Calculated properties

Within spline MEAM (force field), R8 Si (+1% biaxial strain in the (0001) plane) (remark: doubtful: this method may have relaxed the cell to another structure than the given one) is found to have a mean atomic volume of 17 Å3/atom. In experiments on unstrained Si (Fd-3m), the volume is 20.02 Å³/atom (diffraction).
Cu3Au-type TiZn3 (+1% uniaxial strain along [110]) was studied in LDA, where its mean density of states in a window of roughly ±0.2 eV centred on EF equals 0.743 states/eV per atom, its mean carrier speed at the Fermi energy equals 3.563 10⁵ m/s, its strain energy equals 0.237 meV atom⁻¹ and its σ (uniaxial, tension positive) equals 0.711 GPa.